Calculations on RbLiBr2 (space group Immm) with r2SCAN meta-GGA (remark: without LO-TO splitting) yield a highest phonon wavenumber at q = 0 (without LO–TO splitting) of 371 1/cm. Calculations on ScHfZr2N (space group P4/mmm) with optB88-vdW (remark: doubtful: it includes the strain energy of another functional's geometry) yield a ΔHf of -0.79 eV per atom. With HSE06 hybrid DFT, we obtain for rhombohedral TlNO3 (thallium(I) nitrate) (space group R3m) a theoretical minimum direct band gap of 4.697 eV. With G0W0+BSE, we obtain for monoclinic PbCdBr2I2 (space group C2/m) a binding energy of the first direct exciton of 0.700 eV and an index of refraction at 589 nm (excitons included) of 2.275. With MACE-MPA-0 (machine-learned potential), we obtain for Cr2Ni5Pt (space group I4/mmm) a volume of 12.1 Å³ per atom. Calculations on monoclinic MgVAsO2F8 (space group Cm) (in the MgNbVO2F8 lattice) with optB88-vdW yield a theoretical minimum direct band gap of 1.983 eV. With optPBE-vdW, we obtain for tetragonal VCuAs (space group P4/nmm) a volume of 14.8 Å³ per atom. With DFT (PBEsol), we obtain for rhombohedral CaZn2SO6 (space group R-3) a polycrystalline shear modulus in the Voigt-Reuss-Hill approximation of 60.45 GPa, a polycrystalline Young's modulus (Hill) of 154.7 GPa, a Poisson's ratio (Hill) of 0.280, a longitudinal wave velocity of the polycrystalline aggregate of 6.617 km s⁻¹ and a speed of sound (shear waves, polycrystal) of 3.659 km s⁻¹. Calculations on L10 CoPt (space group P4/mmm) (+2.4% uniaxial strain along [110]) with BLYP yield an electronic density of states near the Fermi level (within about 0.2 eV) of 1.124 states/eV per atom, an average Fermi velocity of 3.820 10⁵ m/s, a spin polarization near the Fermi level of -65.96 % and a largest single-site spin moment (m_max) of 1.952 μ_B. Experiment gives CoPt (P4/mmm) an ordered moment of 1.7 μB (for Co, on a powder). Calculations on trigonal CaTlO6I (space group P312) (in the BaTlO6I lattice) with HSE06 hybrid DFT yield a theoretical minimum direct band gap of 2.873 eV. With GFN1-xTB (tight binding), we obtain for tetragonal Cu2ZnBr4 (space group P-42m) (at a pressure of 3 GPa) a frequency of the lowest Γ-point optical mode (negative values denote imaginary frequencies) of 50.30 1/cm. Calculations on orthorhombic YPd (space group Cmcm) (uniaxial strain ∥ [010]: +2.4%) with r2SCAN meta-GGA (remark: without LO-TO splitting) yield a highest phonon wavenumber at q = 0 (without LO–TO splitting) of 160 1/cm.